DFT results

KAu4Sn6 (Fddd, no. 70) by r2SCAN -> bulk modulus 63 GPa
Ag4SiO4 (P42/n) by r2SCAN+rVV10 -> bulk modulus 78 GPa
Hf4BN3 (R-3m, no. 166) by r2SCAN -> bulk modulus 244 GPa
Sr2Ir3O8 (R-3m, no. 166) by r2SCAN -> bulk modulus 128 GPa
Sr2SnO4 (strontium orthostannate) (Pbam, no. 55) by r2SCAN+rVV10 -> bulk modulus 120 GPa; vs experiment: Sr2SnO4 (I4/mmm): bulk modulus = 122 GPa (powder, synchrotron XRD in a diamond anvil cell)
Ba4CaCu2O6(CO3) (Amm2, no. 38) by r2SCAN+U+rVV10 -> bulk modulus 85 GPa
NiAsSe (P213, no. 198) by r2SCAN -> bulk modulus 109 GPa
BiTa7O19 (P-6c2, no. 188) by r2SCAN -> bulk modulus 200 GPa
Nb5InC2 (Immm, no. 71) by r2SCAN -> bulk modulus 204 GPa
Hg7Cd8OsTe8S8 (P1, no. 1) by r2SCAN+rVV10 -> bulk modulus 48 GPa
CsAgTeS3 (P213, no. 198) by r2SCAN+rVV10 -> bulk modulus 14 GPa
InZr6N4 (Cmcm, no. 63) by r2SCAN -> bulk modulus 182 GPa
LuSn3 (Cmcm, no. 63) by r2SCAN -> bulk modulus 64 GPa
Er2GeS (R-3m, no. 166) by r2SCAN -> bulk modulus 78 GPa
MgCoP4O12 (C2/c, no. 15) by r2SCAN+U -> bulk modulus 69 GPa
Hf3AuN (Pm-3m, no. 221) by r2SCAN+rVV10 -> bulk modulus 192 GPa